Calculated properties

CaPdO₃ in #148; DD-r2SCANH; computed direct gap Eg,dir 3.003 eV
Cu2YGaSe4 in I-42m; HSE06; computed direct gap Eg,dir 2.178 eV
Sc4Ga3N7 in R3m, on the lattice of Sc4In3N7; HISS; computed direct gap Eg,dir 2.865 eV
SrZnAsF in #129; HLE17; computed direct gap Eg,dir 1.343 eV
Ag3PS4 in Pmn21, +1% biaxial strain in the (100) plane; GW (G0W0 from r2SCAN); computed direct gap Eg,dir 2.070 eV [expt.: unstrained Ag3PS4 (Pmn21): optical gap 2.43 eV (at room temperature, by diffuse reflectance)]
HIrS₂ in #160; HSE06; computed direct gap Eg,dir 2.685 eV
Ga₃AlN₃As in #160; optB88-vdW (remark: doubtful: the gap is so narrow that the bands may be crossed or inverted); computed direct gap Eg,dir 0.044 eV
wurtzite GaP; r2SCAN; computed direct gap Eg,dir 1.740 eV [expt.: GaP (P63mc): band gap 2.19 eV (nanostructure, film, 10 K, photoluminescence excitation)]
MgCd₂ZnSe₄ in #6, under an applied pressure of 1 GPa; GW (G0W0 from r2SCAN); computed direct gap Eg,dir 2.370 eV
Zr3N4 in R-3m, -0.8% biaxial strain in the (0001) plane; DD-RSH-CAM; computed direct gap Eg,dir 2.190 eV [expt.: unstrained Zr3N4 (cubic Th3P4 type, I-43d): band gap 1.6 eV (direct; spectroscopy combined with theory, soft X-ray spectroscopy)]
AlB2P3 in P3m1; HSE06; computed direct gap Eg,dir 2.256 eV
wurtzite InAs in P63mc, +1% uniaxial strain along [11-20]; HISS; computed direct gap Eg,dir 0.816 eV; strain energy Es 0.778 meV per atom; axial stress under uniaxial loading (tensile positive) 0.893 GPa [expt.: InAs (wurtzite, P63mc): band gap 0.44 eV (nanostructure, 300 K, polarized photocurrent spectroscopy)]
CaPbSSe in R3m; WC; computed direct gap Eg,dir 1.433 eV
Mg2CdO3 in P4/nmm, on the lattice of Mg2ZnO3; HSE06; computed direct gap Eg,dir 3.641 eV
beta-Si₃N₄, [112̄0] axis strained uniaxially by -2.25%; HSE06; computed direct gap Eg,dir 5.965 eV [expt.: unstrained Si3N4 (γ, spinel, Fd-3m): band gap 5.05 eV (direct)]
SiSe₂ in #72, under an applied pressure of 8 GPa; QSGW; computed direct gap Eg,dir 2.739 eV
CsRbTe in #129, biaxially strained by +1.5% in the (001) plane; WC; computed direct gap Eg,dir 1.913 eV
ferroelectric orthorhombic HfO₂, [100] axis strained uniaxially by +1%; LDA; computed direct gap Eg,dir 4.540 eV [expt.: unstrained HfO2 (monoclinic, P21/c): smallest direct gap 5.61 eV (powder, 300 K, diffuse reflectance)]
Al2NP in Cm; PBEsol (remark: doubtful: the gap is so narrow that the bands may be crossed or inverted); computed direct gap Eg,dir 0.129 eV
OCl₂ in #141; HSE06+D3(BJ); computed direct gap Eg,dir 3.087 eV
BaSr₂Te₃ in #164; PBEsol+D3(BJ); computed direct gap Eg,dir 2.181 eV
Ba₃Ag₂Cd₂As₄ in #164; HSE06; computed direct gap Eg,dir 0.358 eV; orientationally averaged effective hole mass (harmonic average) 0.109 m₀; polycrystalline shear modulus in the Voigt-Reuss-Hill approximation 31.52 GPa; Hill-averaged Young's modulus 77.76 GPa; second-order elastic constant C11 103.6 GPa; second-order elastic constant C12 30.51 GPa
HgCd₄SSe₄ in #160; HSE12s; computed direct gap Eg,dir 1.035 eV; orientationally averaged effective hole mass (harmonic average) 0.262 m₀
Ga₄NP₂As in #121, applied [110]–[001] shear of +1.8%; DD-r2SCANH; computed direct gap Eg,dir 1.559 eV